Simulation summary

Task: estimate the PET-MAD-S 1.6 (machine-learned potential) result for Nb2W5 (R-3m) (+0.5% biaxial strain in the (0001) plane).
Answer: volume 16.6 Å3/atom

Experimentally, Ni2B (I4/mcm) has a volume of 8.82 Å³/atom (diffraction).
Task: estimate the DFT-r2SCAN result for Ni2B (I4/mcm).
Answer: volume 8.5 Å3/atom

Q: What does DFT-HSE06 give for TaNb2Au6 (R-3m) (at 8 GPa)?
A: The volume is 16.5 Å3/atom.

Measurements on HfO2 (P21/c) find a volume of 11.53 Å³/atom (diffraction).
Task: estimate the rVV10 result for HfO2 (P-3m1).
Answer: volume 14.1 Å3/atom

Task: estimate the DFT-PBEsol result for Rb2AuH5 (I4mm) (+2.4% biaxial strain in the (001) plane).
Answer: volume 19.8 Å3/atom

Q: What does vdW-DF-cx give for IrRhZn4Si2 (P-6m2)?
A: The volume is 14.6 Å3/atom.

Task: estimate the DFT-HSE06 result for ordered Mg0.4Cd0.6S0.6Te0.4 (R3m) (+1.6% uniaxial strain along [11-20]).
Answer: volume 28.4 Å3/atom

Q: What does LAK give for RbLaHgBr6 (P312) (at 1 GPa)?
A: The volume is 37.4 Å3/atom.

Q: What does DFT-HSE06 give for In2Hf2O7 (C2/m)?
A: The volume is 15.0 Å3/atom.

Task: estimate the DFT-PBEsol result for Mg2C3 (Pnnm) (-2.4% biaxial strain in the (001) plane).
Answer: volume 12.2 Å3/atom

As measured, InS (Pnnm) has a volume of 23.29 Å³/atom (diffraction).
Q: What does DFT-r2SCAN give for InS (Pnnm)?
A: The volume is 24.8 Å3/atom.

Task: estimate the r2SCAN+D4 result for Na2CdCl4 (Cmmm).
Answer: volume 24.5 Å3/atom

Task: estimate the DFT-PBEsol result for ordered In0.5Al0.5P0.25As0.75 (P-4m2) (-1% biaxial strain in the (110) plane).
Answer: volume 24.5 Å3/atom

Q: What does DFT-r2SCAN give for Li2TiTeO6 (Fm-3m)?
A: The volume is 11.1 Å3/atom.

Q: What does DFT-HSE06 give for Hf5Ga2C3 (R-3m) (at 12 GPa)?
A: The volume is 14.6 Å3/atom.

Task: estimate the vdW-DF3-opt2 result for KNa2VO4 (I-42m) (at 7.5 GPa).
Answer: volume 13.2 Å3/atom